DFT results

We ran DFT (PBE) on the (110) surface of NiAg in Pm-3m (17.0 Å film) and found that its density of states within about 0.2 eV of the Fermi level is 1.346 states/eV per atom, its spin polarisation near the Fermi level is -68.87 % and its largest spin moment on one atom is 0.499 μB.

When the (10-10) surface plane of Cu2InAlO4 in No. 164 (8.0 Å thin film) is calculated with DFT (PBEsol), the mean distance to the nearest neighbour is 1.876 Å, the distance between the film's outermost nuclei is 7.657 Å and the shortest distance between two atoms is 1.821 Å.

We ran DFT (PBEsol) on BaMn2As2 in I4/mmm and found that its density of states within about 0.4 eV of the Fermi level is 0.415 states/eV per atom and its largest spin moment on one atom is 3.116 μB. Measurements on it find an ordered moment of 3.9 μB (ThCr2Si2 type, for Mn).

When the (110) surface plane of tetragonal tin monophosphide (10.8 Å thin film) is calculated with DFT-LDA (remark: doubtful), the density of states within about 0.2 eV of the Fermi level is 0.496 states/eV per atom.

We ran DFT-LDA on the (110) surface plane of zincblende zinc telluride (13.1 Å thin film) and found that its ionization energy is 5.40 eV. In the lab, it shows an ionisation energy of 5.76 eV ((110) face).

We ran r2SCAN meta-GGA on Ta2O5 (tantala) in No. 65 and found that its volume is 13.9 Å³/atom. In experiments on Ta2O5 (Pmmm), the volume is 12.73 Å³/atom (diffraction).

We ran DFT (PBE) on Ir2PtPd2Ni3Si4 in No. 6 and found that its density is 11.27 g/cm³, its mean distance to the nearest neighbour is 2.337 Å, its lattice constant a is 5.881 Å, its lattice constant b is 3.761 Å, its lattice constant c is 7.198 Å and its β of the conventional cell is 90.43 °.

We ran r²SCAN+rVV10 on a sheet of W2Mo2S5Se3 in No. 8 (2 monolayers) (remark: doubtful) and found that its electron affinity is 3.79 eV.

We ran DFT (PBEsol) on a Si_As center in rocksalt aluminum arsenide (sublattice concentration 1/27) (remark: doubtful) and found that its density of states within about 0.4 eV of the Fermi level is 0.335 states/eV per atom.

We ran GLLB-SC on a sheet of Si3H in No. 164 (1 monolayer) and found that its hole mass (harmonic mean over directions) is 0.233 m_e.

We ran DFT-LDA on a neutral Se vacancy (site 3 of 3) in Cu2SSe in P3m1 (36-atom cell, from the pure elements) (remark: doubtful: it includes the strain energy of another functional's geometry) and found that its formation energy is 2.30 eV.

When BN in Fmm2 is calculated with non-SCC DFTB+LJ (tight binding), the theoretical band gap is 3.73 eV. As measured, BN (hexagonal, P63/mmc) has a band gap of 5.8 eV (direct).

When Si4Ge3C in No. 215 is calculated with PET-MAD-S 1.6 (machine-learned potential), the volume is 18.0 Å³/atom.

When the (11-20) surface plane of TaNbCN in No. 166 (4.7 Å thin film) is calculated with DFT (PBEsol), the density of states within about 0.2 eV of the Fermi level is 0.609 states/eV per atom.

When the (110) surface plane of C-type lutetium pyrosilicate (5.3 Å thin film) is calculated with HSE06 hybrid DFT, the theoretical smallest direct gap is 5.222 eV. Measurements on bulk Lu2Si2O7 (C2/m) find an optical gap of 7.15 eV (10 K, exciton peak in synchrotron VUV luminescence excitation).

We ran DFT-LDA on a sheet of ordered PbSe0.5S0.5 (remark: doubtful) and found that its ionization energy is 6.80 eV.

When ZrScHg6 in No. 187 is calculated with r2SCAN meta-GGA, the lattice constant a is 6.380 Å and the lattice constant c is 4.843 Å.

When Pd2PtAu2Ag in No. 38 is calculated with DFT (PBEsol), the density of states within about 0.4 eV of the Fermi level is 0.597 states/eV per atom and the energy of mixing from Pt3Au2Ag and Pd3Au2Ag in the Amm2 structure is -0.030 meV/atom.

We ran PW91 on a sheet of ScSbSeTe2 (remark: doubtful) and found that its ionization energy is 5.82 eV.

When YSc7N8 in No. 166 is calculated with MACE-MPA-0 (machine-learned potential), the shear modulus (Hill average) is 154.0 GPa, the Young's modulus (Hill average) is 360.4 GPa, the elastic constant C11 is 388.2 GPa, the elastic constant C12 is 80.58 GPa, the elastic constant C13 is 72.50 GPa and the elastic constant C33 is 411.3 GPa.

We ran PBE+D4 on the (11-20) surface plane of wurtzite boron phosphide (8.0 Å thin film) and found that its electron affinity is 4.61 eV.

We ran DFT (PBEsol) on a sheet of HfTeSe and found that its work function is 4.94 eV.

When the (010) surface plane of In2AuSb3 in No. 44 (7.0 Å thin film) is calculated with DFT (PBEsol), the work function is 4.82 eV.

When a neutral Cu vacancy in WMoCuAl5 in Cmmm (under +1.5% of biaxial strain in the (110) plane (on the ordered crystal's own axes), 32-atom cell) is calculated with DFT (PBE), the mean outward shift of the defect site's first shell of neighbours is -0.019 Å and the largest shift of a host atom is 0.025 Å.